Simulation summary

Hf2ZrMoO8 (Amm2) was studied in PBEsol+U, where its largest spin moment on one atom equals 1.627 μB.

Within PBE, an ultrathin sheet of ScAsSe2Te is found to have a mean distance to the nearest neighbour of 2.751 Å, a height between the outermost atoms of 6.566 Å, a lattice constant a of 3.917 Å and a mean distance from the As site to its 6 nearest neighbours of 2.771 Å.

GeVP3 (Pnma) was studied in PBE, where its volume equals 18 Å³/atom.

CuSnO2 (P4mm) (+4.5% [001] uniaxial strain) was studied in PBE+D3(BJ), where its volume equals 16 Å³/atom.

Within SevenNet-0 (machine-learned potential), CoNiSn2 (Pmma) is found to have a shear modulus (Hill average) of 32.46 GPa, a Young's modulus (Hill average) of 89.29 GPa, a Poisson's ratio (Hill average) of 0.375, a longitudinal speed of sound in a polycrystal of 4.374 km/s, a transverse speed of sound in a polycrystal of 1.955 km/s and an elastic Debye temperature of 253.6 K.

Within PBE+D4, NaLiS2 (P3m1) (75% unlike-species pairs, P3m1 ordering) is found to have an electron effective mass of 0.42 m_e.

Within revPBE, Pb2AsTaO6 (Amm2) is found to have a calculated smallest direct gap of 1.534 eV.

cubic antiperovskite Ni3ZnN was studied in SevenNet-0 (machine-learned potential), where its formation energy equals -0.2 eV/atom.

Ta4Ti3C7 (Cm) (-3% equibiaxial strain in (001), other strain components zero) was studied in PBEsol (remark: doubtful), where its energy relative to the unstrained cell equals 50.28 meV/atom.

SnSiC2 (P3m1) (+2.4% biaxial strain in the (0001) plane, other dimensions held) was studied in HSE06, where its calculated band gap equals 2.0 eV.

hcp Ru (P63/mmc) (at 16 GPa) was studied in PBE, where its density of states within about 0.2 eV of the Fermi level equals 0.788 states/eV per atom.

Ca2HfMnBi4 (P-4m2) (+1.5% equibiaxial strain in (001)) was studied in PBEsol, where its volume equals 27 Å³/atom.

IrCo3Si8 (R-3m) (at 7.5 GPa) was studied in SevenNet-0 (machine-learned potential), where its volume equals 13 Å³/atom.

zinc-blende SiGe (F-43m) (+1.6% equibiaxial strain in (110)) was studied in Tersoff (force field), where its lowest optical phonon at the zone centre (negative if imaginary) equals 428.0 cm⁻¹.

Within HSE06@PBE, Hf3ZrS8 (C2/m) (+1% uniaxial strain along [001]) is found to have a calculated band gap of 1.7 eV.

Within PBE, CdZnS2 (R3m) (+1.12% shear strain between [11-20] and [1-100]) is found to have a calculated band gap of 1.2 eV.

Within PBEsol, SnHfSiO6 (P2) (-1% uniaxial strain along [010]) is found to have a lattice constant a of 5.623 Å, a lattice constant b of 6.247 Å, a lattice constant c of 5.729 Å, a density of 3.893 g/cm³, a mean distance to the nearest neighbour of 1.760 Å and a shortest distance from Si to its first shell of neighbours of 1.625 Å.

Within PBEsol, InAlO3 (R3c) is found to have an electron effective mass of 0.28 m_e.

PbBr2 (Pnma) (-2% [100] uniaxial strain) was studied in r2SCAN+rVV10, where its energy relative to the unstrained cell equals 1.077 meV/atom and its uniaxial stress, positive in tension equals -0.426 GPa.

Within PBE, AlCu (P4/mmm) is found to have a density of states within about 0.2 eV of the Fermi level of 0.322 states/eV per atom and a mean Fermi velocity of 9.721 10⁵ m/s.

ScIn3O6 (R32) (50% unlike-species pairs, R32 ordering) was studied in WC, where its electron effective mass equals 0.24 m_e.

TiSe2 (P42/nmc) was studied in PBE (remark: doubtful), where its density of states within about 0.2 eV of the Fermi level equals 0.266 states/eV per atom.

RuCo3NiSi10 (Cm) was studied in r2SCAN, where its density of states within about 0.4 eV of the Fermi level equals 0.325 states/eV per atom.

Within HSE06, In5P2As3 (Imm2) (-0.75% biaxial strain in the (010) plane) is found to have a calculated band gap of 0.7 eV. In experiments on In5P2As3 (alloy, F-43m), the band gap is 0.79 eV (film, 77 K, photoluminescence).